First-principles data

MACE-MPA-0 (machine-learned potential) predicts that Si incorporated on the B sublattice (SiB) (next to 2 N) in B4N3P (space group Cm) (site fraction 1/16) has a substitution energy of 2.4 eV.
r²SCAN+D3(BJ) predicts that Zr incorporated on the Sr sublattice (ZrSr) in CaCu5-type SrCu5 (space group P6/mmm) (x_Zr = 16.7%) has a density of states within about 0.4 eV of the Fermi level of 0.445 states/eV per atom.
PBEsol+D3(BJ) predicts that the (110) surface of β-HgS (space group F-43m) (4.2 Å film) has an electron affinity of 4.4 eV.
r²SCAN+D3(BJ) gives Cd incorporated on the Ga sublattice (CdGa) in beta-GaS (space group P63/mmc) (1-in-16 doping, with -2.25% equibiaxial strain parallel to (0001)) (remark: doubtful: it includes the strain energy of another functional's geometry) a substitution energy of 1.9 eV.
DFT-PBE predicts that the Ba-Zn compound BaZn2 (space group Imma) has a lattice constant a of 4.557 Å, a lattice constant b of 7.764 Å, a lattice constant c of 9.673 Å, a density of 5.203 g/cm³, a mean distance to the nearest neighbour of 2.884 Å and a shortest distance between two atoms of 2.557 Å.
DFT-PBE predicts that Ni (space group Fm-3m) has a magnetic moment of 0.6 μB/atom. Experimentally, it has a saturation moment per atom of 0.6 μB (bulk value).
DFT-PBE gives the (010) face of InGa2Al2As5 (indium gallium aluminum arsenide) (space group Cm) (4.1-Å-thick slab) a surface energy of 0.5 J/m2.
DFT-PBEsol gives FeTeS (space group Pmn21) a theoretical band gap of 0.2 eV.
PET-MAD-S 1.6 (machine-learned potential) gives the (110) face of B2 NiAl (space group Pm-3m) (16.4-Å-thick slab) a surface energy of 1.6 J/m2.
HSE06@PBE gives the (11-20) face of CdZn3O4 (cadmium zinc oxide) (space group P3m1) (8.2-Å-thick slab) a theoretical smallest direct gap of 2.491 eV. Experimentally, CdZn3O4 (alloy, P63mc) has a band gap of 2.46 eV (film, near-band-edge luminescence).
DFT-PBEsol predicts that the (100) face of Na3LiAgCl3Br2 (space group Imm2) (6.0-Å-thick slab) has a surface energy of 0.3 J/m2.
DFT-PBE gives the (11-20) face of Hg3Zn2Se2Te3 (space group R3m) (8.9-Å-thick slab) an ionization potential of 5.2 eV.
PET-OMAD-S (machine-learned potential) gives Sr2ZrTiO6 (strontium zirconium titanium oxide) (space group Fm-3m) a volume of 13 Å³/atom.
DFT-PBEsol predicts that Ge2SiN4 (space group Cc) has a theoretical widest gap near the Fermi level of 2.601 eV and a theoretical gap between filled and empty levels of 2.601 eV.
DFT-PBEsol gives Be2CdZnTe4 (space group Cm) a formation energy of -0.3 eV/atom.
MACE-MPA-0 (machine-learned potential) gives SnSiO4 (space group C2) a shear modulus (Hill average) of 15.85 GPa, a Young's modulus (Hill average) of 38.10 GPa, a Poisson's ratio (Hill average) of 0.202, a longitudinal speed of sound in a polycrystal of 3.775 km/s, a transverse speed of sound in a polycrystal of 2.308 km/s and an elastic Debye temperature of 281.4 K.
rSCAN gives WN (tungsten nitride) (space group P63mc) a theoretical band gap of 0.0 eV.
DFT (r2SCAN) gives a sheet of CdI2-type HfSe2 (2-layer) an electron affinity of 5.0 eV.
DFT-PBE predicts that the (010) face of FeB-type TiSi (space group Pnma) (7.3-Å-thick slab) has a surface energy of 1.9 J/m2.
DFT-PBEsol gives the (110) face of Sc-Ag-Al compound ScAg2Al (space group Fm-3m) (6.9-Å-thick slab) a work function of 4.0 eV.
DFT-PBEsol predicts that rock-salt PbTe (space group Fm-3m) has a shear modulus (Hill average) of 27.36 GPa, a Young's modulus (Hill average) of 68.57 GPa, an elastic constant C11 of 128.2 GPa, an elastic constant C12 of 5.29 GPa, an elastic constant C44 of 14.80 GPa and a Poisson's ratio (Hill average) of 0.253. In the lab, it shows a shear modulus of 22.6 GPa, a Young's modulus of 56.9 GPa, a C11 of 107.95 GPa (single crystal, 303.2 K), a C12 of 7.64 GPa (altaite, 298 K), a C44 of 14.04 GPa (single crystal, 200 K) and a Poisson's ratio of 0.28 (rock salt, ultrasonic sound velocity).
DFT-PBEsol predicts that Mo2N (molybdenum nitride) (space group R-3m) has a density of states within about 0.2 eV of the Fermi level of 0.555 states/eV per atom and a mean Fermi velocity of 4.209 10⁵ m/s.
optB88-vdW predicts that ZrTiN2 (zirconium titanium nitride) (space group R-3m) has a density of states within about 0.4 eV of the Fermi level of 0.363 states/eV per atom.
r²SCAN+rVV10 predicts that Hf2ZrSnO8 (hafnium zirconium tin oxide) (space group Pmmm) (remark: doubtful: it includes the strain energy of another functional's geometry) has an energy of mixing from HfSnO4 and HfZrO4 in the Pmmm structure of 2.657 meV/atom.
DFT-PBE predicts that Pb incorporated on the Al sublattice (PbAl) in MnAl2O4 (manganese aluminum oxide) (space group I41/amd) (site fraction 1/8) (remark: doubtful) has a net spin moment of the cell of 0.109 μB and a largest spin moment on one atom of 3.889 μB.
DFT-PBE gives the (110) face of GeSiO4 (space group C2221) (5.1-Å-thick slab) a mean distance to the nearest neighbour of 1.668 Å, a distance between the film's outermost nuclei of 2.378 Å and a shortest distance between two atoms of 1.633 Å.
DFT-PBEsol predicts that GeSiN2O (space group Cm) has a lattice constant a of 5.637 Å, a lattice constant b of 9.111 Å, a lattice constant c of 4.994 Å, a density of 3.749 g/cm³, a mean distance to the nearest neighbour of 1.712 Å and a β of the conventional cell of 90.50 °.
DFT-PBE gives Cl incorporated on the O sublattice (ClO) (2-fold site) in Al2H3P3O9 (space group P63/m) (site fraction 1/18) a net spin moment of the cell of 1 μB and a largest spin moment on one atom of 0.134 μB.
MACE-MPA-0 (machine-learned potential) gives In2Ga3AlP6 (indium gallium aluminum phosphide) (space group Cm) a bulk modulus of 76 GPa.
DFT-PBEsol predicts that Ca incorporated on the Y sublattice (CaY) in YHfC4 (yttrium hafnium carbide) (space group Pmmm) (x_Ca = 16.7%) has a lattice constant a of 2.723 Å, a lattice constant b of 3.627 Å, a lattice constant c of 6.148 Å, a mean distance from the doped site to its 14 nearest neighbours of 2.788 Å and a change in volume per atom of 0.334 %.
DFT-PBE predicts that the (11-20) surface of Pb5S4Se (space group R-3m) (4.2 Å film) (remark: doubtful: it includes the strain energy of another functional's geometry) has a surface energy of 0.2 J/m2.
SCAN predicts that In5GaAl2P6Sb2 (space group Pm) has an energy of mixing from In3AlP3Sb and Ga3AlP3Sb in the R3m structure of 18.40 meV/atom.